Computed values

crystal; symmetry; theory; result; lab value
CdTeMoO6; P-42_1m; rev-vdW-DF2; volume per atom 14.1 Å³ per atom; volume = 14.05 Å³/atom (diffraction)
ordered In0.5Ga0.5Sb; P3m1; revTPSS; ΔHf -0.03 eV/atom; -